DFT results

LaLuO3 (P3m1)
functional: PBEsol
single-crystal elastic constant C13: 90.49 GPa
single-crystal elastic constant C33: 156.2 GPa
single-crystal elastic constant C44: 71.00 GPa
ν_H: 0.390
longitudinal sound velocity v_l (polycrystalline): 4.609 km/s
transverse elastic wave velocity in the polycrystal: 1.957 km/s

Mn2Zn2Ta2O9 (P-3c1)
functional: r²SCAN
calculated lowest unoccupied minus highest occupied band energy on the Brillouin-zone sampling grid (can exceed the band gap, 0 if smaller than 0.1 eV): 2.03 eV

1T-SnS2, -3.6% equibiaxial strain in (0001)
functional: PBE+D3(BJ)
wavenumber of the lowest-lying optical phonon at the Brillouin zone centre (negative if imaginary): 205.8 cm^-1
mean clamped-ion dielectric constant: 7.754
experiment: unstrained SnS2 (P-3m1): electronic permittivity 5.7 (along c)

cinnabar (HgS) (P3221)
functional: HSE06
calculated minimum direct energy gap: 2.034 eV
experiment: band gap 2.07 eV (red)

Sc2InGaN4 (P3m1), on the lattice of Sc2InAlN4
functional: PBE
average nearest-neighbor distance: 2.053 Å
average of the 4 shortest interatomic distances from the Ga site: 2.033 Å

orthorhombic Ca2PdO3 (Immm), keeping the Sr2PdO3 lattice
functional: PBE
average nearest-neighbor distance: 2.179 Å
average of the 7 shortest interatomic distances from the Ca site: 2.642 Å

cubic SiGe7 (P-43m), -0.8% equibiaxial strain in (111)
functional: PBEsol
energy relative to the unstrained structure: 1.625 meV atom⁻¹
average in-plane stress (tensile positive): -1.440 GPa

trigonal Hf2WMo3N6 (P3m1), under uniaxial strain of +1.6% in the [0001] direction
functional: vdW-DF2
near-Fermi-level density of states (DOS, window half-width ≈ 0.4 eV): 0.413 states/eV per atom

V2Se3Te, two-dimensional (2D) nanosheet, isotropic in-plane strain of +2.4%
functional: PBE
remark: doubtful
conduction band minimum below the vacuum level: 5.0 eV

rhombohedral SrCeH6 (R-3m), applied [0001]–[1-100] shear of +3.38%
functional: PBEsol
calculated bandgap: 0.0 eV

orthorhombic Sb2Al2P3As (Amm2), keeping the Ga2Al2P3As lattice
functional: revPBE+D3(BJ)
near-Fermi-level density of states (DOS, window half-width ≈ 0.2 eV): 0.364 states/eV per atom

SiO2 (I41/amd)
functional: rigid-ion Morse (force field)
remark: doubtful: it relaxed to a cell whose proportions differ from the given one's by over 8%
ΔE relative to P41212: 213.6 meV atom⁻¹

MnBi2S4, two-dimensional (2D) nanosheet, isotropic in-plane strain of +1%
functional: revTPSS
conduction band minimum below the vacuum level: 4.7 eV

orthorhombic SrGa2Sn2 (Imm2)
functional: PBE
near-Fermi-level density of states (DOS, window half-width ≈ 0.2 eV): 0.406 states/eV per atom

WSnTe4 (P3m1), at 3 GPa
functional: WC+SOC
remark: doubtful: the result may have an error that comes from the set-up or the analysis
near-Fermi-level density of states (DOS, window half-width ≈ 0.2 eV): 0.603 states/eV per atom

monoclinic GeC3O8 (C2), under uniaxial strain of +1% in the [100] direction
functional: PBEsol
conduction-band effective mass: 0.87 mₑ